First-principles data

Q: What does HSE give for the (1 0 0) facet of ScZr2Ni2 in P4/mbm, tetragonal (10.9 Å film)?
A: The vacuum work function is 3.84 eV.

Task: estimate the HSE result for the (1 1 0) facet of Pd2ZnIn in Fm-3m, cubic (4.4 Å film).
Answer: vacuum work function 4.37 eV

Task: estimate the HSE result for the (0 0 1) facet of Cu2Ge in P4/nmm, tetragonal (11.9 Å film) (remark: doubtful).
Answer: vacuum work function 4.64 eV

Task: estimate the HSE result for the (0 0 1) facet of Nb6Mo5Pt in Immm, orthorhombic (13.5 Å film).
Answer: vacuum work function 4.62 eV

Task: estimate the r²SCAN result for the (101) surface of VWGe4 in P4/mmm (9.1 Å film).
Answer: vacuum work function 4.93 eV

Q: What does BEEF-vdW give for the (1 0 0) facet of MgPd5Zn2 in I4/mmm, tetragonal (4.1 Å film)?
A: The vacuum work function is 4.63 eV.

Task: estimate the BEEF-vdW result for the (10-10) facet of Ba7Sr4Ca in P-3m1, trigonal (11.7 Å film).
Answer: vacuum work function 2.59 eV

Task: estimate the r²SCAN result for a (11-20) slab of LaHg2 (about 8 Å thick).
Answer: vacuum work function 3.86 eV

Q: What does GGA-PBEsol give for a (001) film of TiPt4 (about 14 Å thick (on the ordered crystal's own axes), with Ni for the outermost Pt)?
A: The vacuum work function is 4.42 eV.

Q: What does HSEsol give for the (0 1 0) facet of MnFe3Co in Imm2, orthorhombic (5.2 Å film)?
A: The vacuum work function is 4.61 eV.

Task: estimate the GGA-PBEsol result for the (1 1 0) facet of AgInSn in F-43m, cubic (7.0 Å film).
Answer: vacuum work function 4.26 eV

Task: estimate the PBEsol+SOC result for the (1 0 0) facet of CoCrAs2 in Pmn2_1, orthorhombic (3.5 Å film).
Answer: vacuum work function 5.10 eV

Q: What does HSE give for a (100) slab of CaScTaIr2 (about 9 Å thick, with Ru for the outermost Ir)?
A: The vacuum work function is 3.65 eV.

Q: What does r²SCAN give for the (1 0 0) facet of Hf5CN4 in C2/m, monoclinic (18.5 Å film)?
A: The vacuum work function is 3.91 eV.

Task: estimate the r²SCAN result for the (0 0 1) facet of Ta6W5Al in Immm, orthorhombic (13.6 Å film).
Answer: vacuum work function 5.01 eV

Task: estimate the r²SCAN result for the (0 0 1) facet of W6Mo in Fmmm, orthorhombic (15.6 Å film).
Answer: vacuum work function 4.85 eV

Q: What does HSE give for the (0 1 0) facet of MgPd3P in P2_1/m, monoclinic (5.9 Å film)?
A: The vacuum work function is 4.23 eV.

Task: estimate the HISS result for the (110) surface of rutile MoO2 in P42/mnm (13.9 Å film).
Answer: vacuum work function 5.88 eV
In experiments on MoO2 (monoclinic distorted rutile, P21/c), the work function is 5.15 eV (VLEED).

Task: estimate the HSE result for the (10-11) facet of Y4SeS2 in R-3m, rhombohedral (13.3 Å film).
Answer: vacuum work function 3.43 eV

Q: What does DFT-LDA give for an antimony dopant on a tantalum site (SbTa) (next to 13 Ta and 1 Te) in a sheet of Ta5Te2 (1 in 20) (remark: doubtful)?
A: The vacuum work function is 4.28 eV.

Q: What does HISS give for the (1 1 0) facet of MgSc5Ir4 in P4/mmm, tetragonal (8.9 Å film)?
A: The vacuum work function is 4.01 eV.

Task: estimate the HSEsol result for the (1 0 0) facet of Y3AsS2 in Immm, orthorhombic (7.9 Å film).
Answer: vacuum work function 2.87 eV

Q: What does WC give for the (100) surface of CrPtNi3 in C2/m (19.0 Å film)?
A: The vacuum work function is 4.10 eV.

Q: What does r²SCAN give for the (0 1 0) facet of TiV4Cr in C2/m, monoclinic (4.1 Å film)?
A: The vacuum work function is 4.43 eV.

Task: estimate the HSE result for the (1 0 0) facet of NbW2Mo4 in I4mm, tetragonal (7.9 Å film).
Answer: vacuum work function 3.92 eV

Q: What does GGA-PBEsol give for the (001) surface of Pd7InSb2As2 in C2/m (15.1 Å film)?
A: The vacuum work function is 4.68 eV.

Task: estimate the DFT-LDA result for the (0 1 0) facet of Ti3ZnAl in Cmcm, orthorhombic (10.3 Å film).
Answer: vacuum work function 4.33 eV

Q: What does N12 give for the (10-10) facet of CsSnBi in P6_3mc, hexagonal (7.9 Å film)?
A: The vacuum work function is 2.78 eV.

Task: estimate the r²SCAN+rVV10 result for the (100) surface of Mg4NiO5 in C2/m (12.8 Å film) (remark: doubtful).
Answer: vacuum work function 4.25 eV

Task: estimate the HSE result for the (0 1 0) facet of Hf2PtGe2 in C2/m, monoclinic (8.1 Å film).
Answer: vacuum work function 4.51 eV

Q: What does MVS give for the (1 0 0) facet of CaMgZn2Al in I-4m2, tetragonal (10.5 Å film)?
A: The vacuum work function is 3.67 eV.

Q: What does GGA-PBEsol give for the (1 0 1) facet of IrPtSn4 in P4/mmm, tetragonal (3.7 Å film)?
A: The vacuum work function is 4.13 eV.